Calculated properties

Within r2SCAN+rVV10, CrSiTe₃ (space group R3̄) is found to have an exfoliation energy of 17.4 meV/Å² and an exfoliation energy per unit area without the van der Waals term of 3.72 meV/Å².

GdPd₂In (space group Fm3̄m) was studied in DFT-r2SCAN, where its cell volume per atom equals 20 Å³ per atom. As measured, it has a volume of 19.27 Å³/atom (diffraction).

Within r2SCAN+U, the neutral Ni vacancy (VNi) in Ni₂SiO₄ (space group Fd3̄m) is found to have a net moment change per monovacancy (ΔM_vac) of 0.85 μB.

the YPt₂In (112̄0) surface (space group P6₃/mmc) was studied in DFT-r2SCAN, where its vacuum work function equals 4.0 eV.

La2IrO6 (space group P21/c) was studied in DFT-r2SCAN, where its cell volume per atom equals 15 Å³ per atom.

Within DFT-r2SCAN, Fe₇Ni₅ (space group P4/mmm) is found to have an E_f of -0.1 eV per atom.

Within r2SCAN+rVV10, La₃BiO₂ (space group C2/m) is found to have an E_f of -2.4 eV per atom.

Ag₂BeGeS₄ (space group I4̄) was studied in DFT-r2SCAN, where its crystal density equals 4.46 g/cm3, its decomposition energy ΔEd (compound minus competing phases) equals -6 meV atom⁻¹ and its cohesive energy equals 3.67 eV per atom.

Within DFT-r2SCAN, NiZr₂S₄ (space group C2/m) is found to have a magnetization M of 0.0 μB/atom.

Within DFT-r2SCAN, interstitial H in TaV2C2 (space group R-3m) (remark: in a cell of 15 atoms) is found to have a binding energy of a single interstitial H atom of 0.28 eV and a volume change on inserting one H atom of 2.2 Å^3.

Zn₈Be₇AuS₁₆ (space group P1) was studied in DFT-HSE06, where its theoretical band gap Eg equals 0.8 eV.

Within DFT-r2SCAN, the Y₂Al₃Si (0001) surface (space group R3̄m) is found to have an E_surf of 1.3 J m⁻².

The (130) surface of BaPd3Au2 (space group Cmmm) was studied in DFT-r2SCAN, where its E_surf equals 1.2 J m⁻².

Within DFT-r2SCAN, the SnNbS₂ (0001) surface (space group P6₃/mmc) (remark: on the Sn side of (0001), next to Sn) is found to have a dissociation barrier of adsorbed H₂O (r2SCAN) of 1.52 eV, a dissociative adsorption barrier of gas-phase H₂O (r2SCAN) of 1.46 eV, a DFT-r2SCAN energy of side-by-side H₂O dissociation products of 1.02 eV and an ETS for H₂O dissociation in r2SCAN of 1.46 eV.

Within DFT-HSE06, CuNb3O8 (space group P21/c) is found to have a theoretical smallest valence-to-conduction band separation at the same k-point of 1.86 eV and a bandgap calculated with spin–orbit coupling (SOC) of 1.76 eV. In experiments on CuNb3O8 (P21/c), the smallest direct gap is 1.45 eV (powder, optical absorption edge) and the band gap is 1.3 eV (300 K).

Within DFT-r2SCAN, CdInAlO₄ (space group Cmcm) is found to have an E_f of -2.1 eV per atom.